Computed values

compound	symmetry	system	theory	result	experimental value
NbSn2	Fddd	under 1 GPa pressure	DFT (r2SCAN)	average volume per atom 22.3 Å^3/atom	NbSn2 (Fddd) at ambient pressure: volume 22.12 Å³/atom (diffraction)
sulfur	P42/mnm	-	r2SCAN+D3(BJ)	mass density 2.304 g/cm³; average nearest-neighbour interatomic distance 1.884 Å; length of lattice vector a 5.611 Å; c lattice constant 2.936 Å; mean radius of the first coordination shell around the sulfur site 1.884 Å	S (S8 molecular solid, Fddd): density 2.07 g/cm³ (298 K)
Ag2MgSe2SnTe2	C2	-	DFT (PBEsol)	B0 46 GPa	-
fcc Ar	Fm-3m	at 6 GPa	HSE06+D3	length of lattice vector a 4.654 Å; mass density 2.632 g/cm³; average nearest-neighbour interatomic distance 3.291 Å; distance from argon to the closest atom in its first coordination shell 3.291 Å; longest Ar bond length in the first coordination shell 3.291 Å; ΔV/V -40.74 %	Ar (fcc, Fm-3m) at ambient pressure: a = 5.31 Å (4 K), density 1.623 g/cm³ (low temperature)